orthorhombic RuCo7 (space group Amm2, #38), under uniaxial strain of -1% in the [010] direction
functional: DFT (PBE)
volume: 11 Å³/atom

HgMgSeTe (space group R3m)
functional: DFT-LDA
remark: doubtful; without LO-TO splitting
highest zone-center phonon: 249 cm-1

rhombohedral Ta2CrC2 (space group R-3m, #166), spins antiparallel between neighbouring (0001) planes
functional: DFT-LDA
magnetic moment: 0.0 μB/atom

trigonal InGaAlP3 (space group P3m1, #156), (0001) in-plane biaxial strain of +3%, no out-of-plane cell relaxation
functional: DFT (PBE)
calculated smallest direct gap: 0.853 eV

orthorhombic MgSc2SnO6 (space group Imm2, #44)
functional: DFT (r2SCAN)
volume: 12 Å³/atom

monoclinic NbMo2Si6 (space group C2/m, #12)
functional: DFT-LDA
remark: doubtful: it includes the strain energy of another functional's geometry
formation energy: -0.6 eV/atom

ZrTi3O8 (space group P-4m2), at 4 GPa
functional: DFT (PBE)
change in volume: -2.230 %

trigonal TaNbC (space group P3m1, #156), under uniaxial strain of +2.4% in the [1-100] direction
functional: DFT (PBE)
density of states within about 0.4 eV of the Fermi level: 0.384 states/eV per atom
energy relative to the unstrained cell: 8.118 meV/atom
uniaxial stress, positive in tension: 7.650 GPa

trigonal LiAlS2 (space group P3m1, #156)
functional: DFT (PBE)
lowest optical phonon at the zone centre (negative if imaginary): 88.32 cm⁻¹

GeSb2S4 (space group I-4m2)
functional: SevenNet-l3i5 (machine-learned potential)
volume: 24 Å³/atom

w-BAs
functional: DFT (PBE)
remark: without LO-TO splitting
highest zone-center phonon: 685 cm-1
experimental value: BAs (zinc blende, F-43m): highest zone-centre phonon = 698 cm⁻¹ (single crystal, 294 K, Raman spectroscopy)

orthorhombic Gd3Pt8Sn3 (space group Pnnm, #58)
functional: PBE+U
magnetic moment: 1.5 μB/atom